rock-salt CsF (Fm-3m), at 1 GPa; DFT-LDA; average volume per atom: 24.1 Å³/atom [observed: CsF (Fm-3m) at ambient pressure: volume = 27.11 Å³/atom (diffraction)]
LiGaAsCl (I212121); DFT (PBEsol); average volume per atom: 22.2 Å³/atom